DFT results

monoclinic Ge<sub>3</sub>Si<sub>5</sub> (Pm) was studied in PBE, where its average volume per atom equals 22 Å3/atom.

MgCd3Zn4O8 (P3m1) (+2% biaxial strain in the (0001) plane, other dimensions held) was studied in PBEsol, where its mean distance to the closest neighbouring atom equals 2.027 angstrom, its shortest Zn–neighbor distance in the first coordination shell equals 1.976 angstrom and its longest Zn bond length in the first coordination shell equals 2.072 angstrom.

trigonal TiSeTe (P3m1) was studied in PBE+D3(BJ), where its bulk elastic modulus equals 39 GPa.

Within PET-OMat-S (machine-learned potential), rhombohedral YGaN<sub>2</sub> (R-3m) (remark: without LO-TO splitting) is found to have a highest optical phonon frequency at Γ of 558 1/cm.

fluorite-type NiSi<sub>2</sub> (+2.4% isotropic strain within the (001) plane) was studied in GFN1-xTB (tight binding) (remark: without LO-TO splitting), where its highest optical phonon frequency at Γ equals 252 1/cm.

Within PET-OMat-S (machine-learned potential), gamma-P<sub>3</sub>N<sub>5</sub> (Imm2) (at 4 GPa) is found to have an average volume per atom of 9 Å3/atom. Experimentally, P3N5 (Imm2) at ambient pressure has a volume of 9.25 Å³/atom (diffraction).

tetragonal BiFeO<sub>3</sub> was studied in PW91 (remark: not the ground state), where its calculated electronic band gap equals 0.0 eV.

trigonal LiBSe<sub>2</sub> (P3m1) (-1.5% isotropic strain within the (0001) plane) was studied in LDA, where its strain energy E<sub>s</sub> equals 3.866 meV atom⁻¹ and its mean in-plane stress σ<sub>∥</sub> (positive = tensile) equals -2.385 GPa.

Within GLLB-SC, a 2D slab of MoS<sub>2</sub> (in-plane strain: -1.2%, biaxial) is found to have a hole effective mass (harmonic mean over directions) of 0.555 m_e.

monoclinic RbLiF<sub>2</sub> (C2/c) (+2.4% uniaxial deformation along [100]) was studied in PBEsol, where its strain energy E<sub>s</sub> equals 1.362 meV atom⁻¹ and its tension-positive uniaxial stress equals 1.171 GPa.

Within rigid-ion Morse (force field), ilmenite-type ZnSnO<sub>3</sub> is found to have an average volume per atom of 11 Å3/atom.

Within PBEsol, monoclinic La<sub>3</sub>YO<sub>6</sub> (Cm) is found to have a shortest Y–neighbor distance in the first coordination shell of 2.206 angstrom and a longest Y bond length in the first coordination shell of 2.741 angstrom.

Within PBEsol, rutile TiO<sub>2</sub> (P4<sub>2</sub>/mnm) (+3% uniaxial deformation along [110]) is found to have a lowest zone-centre optic mode frequency (negative when imaginary) of -165.0 1/cm, an average ε<sub>∞</sub> of 7.870 and a polarization-averaged long-wavelength refractive index of 2.805. Experiment gives unstrained TiO2 (rutile, P42/mnm) an electronic permittivity of 7 (single crystal, direction not clearly stated) and a refractive index of 2.903 (at 589 nm, higher of two principal indices).

Within vdW-DF-C09, trigonal WMoS<sub>2</sub>Se<sub>2</sub> (P3m1) (-0.75% isotropic strain within the (0001) plane) is found to have a hole effective mass (harmonic mean over directions) of 0.832 m_e.

Within PBEsol, CdZnTe2 (P3m1) (remark: without LO-TO splitting) is found to have a highest optical phonon frequency at Γ of 174 1/cm.

trigonal CSi<sub>3</sub> (P3m1) (applied [0001]–[1-100] shear of +5.4%) was studied in GFN1-xTB (tight binding), where its density of states within about 0.2 eV of the Fermi energy equals 0.052 states/eV per atom, its strain energy E<sub>s</sub> equals 7.638 meV atom⁻¹ and its shear stress equals 2.753 GPa.